Calculated properties

r²SCAN run on tetragonal Al16Ir2TiHf3 (I4mm) finished: density of states within about 0.4 eV of the Fermi level = 0.365 states/eV per atom, energy of mixing from Hf2IrAl8 and Ti2IrAl8 in the P4/mmm structure = 2.028 meV/atom
r²SCAN run on tetragonal MnNb8 (I4/mmm) finished: lattice constant a = 9.765 Å, lattice constant c = 3.239 Å
GGA-PBEsol run on ZrNbCo4 (F-43m), Sc substituting for Zr, 1 in 4 finished: density of states within about 0.4 eV of the Fermi level = 1.351 states/eV per atom, spin polarisation near the Fermi level = -6.17 %, net spin moment of the cell = 2.858 μB, largest spin moment on one atom = 0.214 μB
GGA-PBEsol run on monoclinic Ga2Pt4Ca3 (C2/m), (110) slab, 7.8 Å film finished: work function = 3.43 eV
PET-OMat-S (machine-learned potential) run on tetragonal nitinol (TiNi) (P4/nmm) finished: volume = 13.6 Å³ per atom [experimental value: TiNi (P21/m): volume = 13.64 Å³/atom (diffraction)]
GGA-PBEsol run on Mg3ZnGa4 (Immm), (100) surface, 4.5 Å film finished: computed band gap = 0.00 eV
HSE run on rocksalt tantalum carbide, Al incorporated on the Ta sublattice (Al_{Ta}), 1 in 16 finished: density of states within about 0.4 eV of the Fermi level = 0.278 states/eV per atom
HISS run on orthorhombic Ga2IrHf5 (Fmmm), neutral Hf vacancy (V_{Hf}) (6-fold site), 32-atom cell finished: density of states within about 0.4 eV of the Fermi level = 0.634 states/eV per atom